DFT results

| Compound | Symmetry | Case | Theory | Remark | Result | experiment |
|---|---|---|---|---|---|---|
| Ga3P2Sb | I-4m2 | +2.4% biaxial strain in the (001) plane | DFT (r2SCAN) | - | (001) out-of-plane strain -2.111 % | - |
| TiNbGe | P-62m | - | optB88-vdW | - | density of states within about 0.2 eV of the Fermi energy 0.801 states/eV per atom | - |
| La2Sn3SiSb2 | Fmmm | - | DFT (r2SCAN) | - | V/N 26.8 Å3/atom | - |
| TaRh2Al | I4/mmm | - | MACE-MPA-0 (machine-learned potential) | - | G_VRH 72.84 GPa; E_VRH 198.5 GPa; elastic stiffness c11 290.1 GPa; elastic stiffness c12 222.8 GPa; elastic stiffness c13 201.9 GPa; elastic stiffness c33 333.4 GPa | - |
| Ti4Cr4C3N | I4mm | - | DFT (PBEsol) | - | longitudinal sound velocity vl (polycrystalline) 8.887 km/s; transverse acoustic velocity vT in polycrystalline form 5.147 km/s; ΘD (elastic) 777.3 K | - |
| MgZnTe2 | P-4m2 | -2.25% biaxial strain in the (001) plane, other dimensions held | DFT (r2SCAN) | - | lowest zone-centre optic mode frequency (negative when imaginary) 40.61 cm-1; mean electronic dielectric constant ε∞ 6.240; long-wavelength index of refraction (isotropic average) 2.498; ne − no -0.032 | - |
| TiGe2O6 | P-31m | on the lattice of ZrGe2O6 | DFT (r2SCAN) | - | average nearest-neighbor distance ⟨dNN⟩ 1.940 Å; average Ti-site bond length (6 nearest neighbors) 2.063 Å | - |
| In3GaSb4 | P-43m | - | LC-ωPBE | - | calculated minimum direct band gap 4.321 eV | - |
| LaYPtCu | Amm2 | - | DFT (PBEsol) | without LO-TO splitting | highest phonon wavenumber at q = 0 (without LO–TO splitting) 155 cm-1 | - |
| Mg4IrAuIn2 | P-6m2 | - | MACE-MPA-0 (machine-learned potential) | without LO-TO splitting | highest phonon wavenumber at q = 0 (without LO–TO splitting) 303 cm-1 | - |
| HfZrN2O | I4mm | +1.5% [110] uniaxial strain | MACE-MPA-0 (machine-learned potential) | - | V/N 18.0 Å3/atom | - |
| YCuP2 | I-4m2 | - | DFT-LDA | - | V/N 16.7 Å3/atom | YCuP2 (Cmme): volume 17.13 Å³/atom (diffraction) |
| SnGe | Pmma | at 4 GPa | LAK | - | density of states within about 0.2 eV of the Fermi energy 0.029 states/eV per atom | - |
| Cs2Li2Cd2TeSe3 | C2 | - | DFT (r2SCAN) | - | directional harmonic mean hole mass ⟨1/mh*⟩⁻¹ 0.659 m0; maximum phonon frequency at Γ (simulation cell) 326.6 cm-1; energy relative to the composition-weighted average of CsLiCdTe2 and CsLiCdSe2 in their I-4m2 forms 7.891 meV/atom | - |
| RbYSTe | R3m | cell parameters taken from CsYSTe | DFT (PBEsol) | - | lowest zone-centre optic mode frequency (negative when imaginary) 55.88 cm-1; mean electronic dielectric constant ε∞ 6.098; long-wavelength index of refraction (isotropic average) 2.469; ne − no -0.419 | - |
| SOF2 | P1 | - | AFQMC | - | cohesive energy per atom 3.400 eV per atom | - |
| MgCdZn2O4 | R3m | - | DFT (PBEsol) | - | E_form -1.61 eV per atom | - |
| Ba2CaPb3S6 | C2/m | - | DFT (PBEsol) | - | mean electronic dielectric constant ε∞ 7.714; long-wavelength index of refraction (isotropic average) 2.777 | - |
| HfTiInN | P-3m1 | - | MACE-MPA-0 (machine-learned potential) | - | V/N 15.7 Å3/atom | - |
| NaRbO2 | Imm2 | - | DD-r2SCANH | - | calculated energy band gap 5.54 eV | - |
| PtZnAg2 | P-6m2 | cell parameters taken from PtAuAg2 | r2SCAN+SOC | doubtful | Fermi-surface average of vF 8.270 10⁵ m/s | - |
| InScO3 | R32 | - | DFT (r2SCAN) | - | conduction-band effective mass 0.37 m0 | - |
| Pd5Ni | P4/mmm | - | BEEF-vdW | - | density of states within about 0.2 eV of the Fermi energy 1.623 states/eV per atom; electron spin polarization in an energy window around EF -46.38 %; G_VRH 54.16 GPa; E_VRH 144.8 GPa; elastic stiffness c11 229.0 GPa; elastic stiffness c12 83.51 GPa | - |
| BeIn2SiN4 | I-42m | - | DFT (PBEsol) | - | ΘD (elastic) 561.8 K | - |
| MgZnGe2O6 | C2/c | - | vdW-DF-cx | - | conduction-band effective mass 0.31 m0 | - |
| Au2Tl2I3Br5 | P1 | +3% equibiaxial strain in (001) | rVV10 | - | calculated minimum direct band gap 0.564 eV | - |
| Ag2TlBiI4Br2 | P1 | - | r2SCAN+SOC | - | calculated minimum direct band gap 1.452 eV | - |
| Mn3PtN | P-4m2 | - | SevenNet-0 (machine-learned potential) | doubtful | E_form -0.32 eV per atom | - |
| CuAl5 | P2/m | - | PET-OMat-S (machine-learned potential) | - | V/N 15.4 Å3/atom | - |
| Sc2SnTe | R3m | - | HISS | - | V/N 26.2 Å3/atom | - |
| NaAcSbH | P-6m2 | +2% [0001] uniaxial strain | hybrid DFT (HSE06) | - | lattice parameter a 4.832 Å; lattice parameter c 4.720 Å; calculated density 6.486 g/cm³; average nearest-neighbor distance ⟨dNN⟩ 2.575 Å; shortest Sb–neighbor distance in the first coordination shell 2.790 Å; longest Sb–neighbour distance in the first coordination sphere 2.790 Å | - |
| Hg2Pb2AsP2Sb | C2 | - | DFT (r2SCAN) | - | density of states within about 0.2 eV of the Fermi energy 0.093 states/eV per atom | - |